YRh3Ga2 in #191 / HISS+SOC / volume per atom 17 Å^3/atom
Zn2HfSiO6 in R3 / r2SCAN meta-GGA / volume per atom 10 Å^3/atom
NaCl-type GaTe / TM / volume per atom 24 Å^3/atom; vs measured: GaTe (C2/m): volume = 29.94 Å³/atom (diffraction)
CuSn4 in Ccce / r2SCAN meta-GGA / volume per atom 24 Å^3/atom
Al4SbAs3 in #4 / r2SCAN meta-GGA / volume per atom 23 Å^3/atom
Sn2S3 in #12 / r2SCAN+D3(BJ) / volume per atom 23 Å^3/atom; vs measured: Sn2S3 (Pnma): volume = 23.28 Å³/atom (diffraction)
La3Se2SF3 in #155 / optPBE-vdW / volume per atom 21 Å^3/atom
TiHfMoSi6 in #3 / optPBE-vdW / volume per atom 15 Å^3/atom
PdGa2 in #140 / HSE12s / volume per atom 16 Å^3/atom
Ta4Cu2Ni in Cmmm / HSE06 hybrid DFT / volume per atom 15 Å^3/atom
Al3PAs2 in P3m1, at 1.5 GPa / r2SCAN meta-GGA / volume per atom 22 Å^3/atom
NbRh7 in #225 / DFT (PBEsol) / volume per atom 14 Å^3/atom
Ta2Mo in #129 / HSE06 hybrid DFT / volume per atom 17 Å^3/atom
PdSi2 in #58 / HSE06 hybrid DFT / volume per atom 16 Å^3/atom
Sr4Au4BiSb3 in #215 / SevenNet-0 (machine-learned potential) / volume per atom 30 Å^3/atom
KTlTe2 in I4/mcm / DFT (PBEsol) / volume per atom 34 Å^3/atom
NaCl-type SnTe / r2SCAN meta-GGA / volume per atom 32 Å^3/atom; vs measured: volume = 31.11 Å³/atom (diffraction)
CuHg2GaS4 in I-42m / PET-OMat-S (machine-learned potential) / volume per atom 23 Å^3/atom
Rb2AsOF5 in #107 / AM05 / volume per atom 18 Å^3/atom
AlB3As4 in #160, at 8 GPa / HSE06 hybrid DFT / volume per atom 15 Å^3/atom
ScLaCuGa in #216 / MS-B86bl / volume per atom 22 Å^3/atom
CaSrSTe in R3m / r2SCAN meta-GGA / volume per atom 30 Å^3/atom
Hf2S in #194, +2.4% uniaxial strain along [11-20] / HSE06 hybrid DFT / volume per atom 20 Å^3/atom
BiN2F5 in #71 / r2SCAN+D3(BJ) (remark: doubtful) / volume per atom 18 Å^3/atom
Mg2NiCu in Fm-3m / PET-OMAD-S (machine-learned potential) / volume per atom 14 Å^3/atom
HfWSi in Pnma / r2SCAN+SOC / volume per atom 16 Å^3/atom
CaSb2O6 in #12 / MACE-MPA-0 (machine-learned potential) / volume per atom 15 Å^3/atom; vs measured: CaSb2O6 (P-31m): volume = 13.27 Å³/atom (294 K, diffraction)
In3Sc2Os in #123 / vdW-DF3-opt1 / volume per atom 22 Å^3/atom
TlTeO3F in #11 / DFT (PBEsol) / volume per atom 17 Å^3/atom
beta-Y2Si2O7 / HSE06 hybrid DFT / volume per atom 13 Å^3/atom; vs measured: volume = 12.91 Å³/atom (100 K, diffraction)
CuMnAs in #129, -1% biaxial strain in the (001) plane / DFT (PBEsol) (remark: not the ground state) / volume per atom 13 Å^3/atom
delta-TaNO, -1.5% biaxial strain in the (001) plane / DFT (PBEsol) / volume per atom 13 Å^3/atom; vs measured: unstrained TaNO (P21/c): volume = 10.76 Å³/atom (diffraction)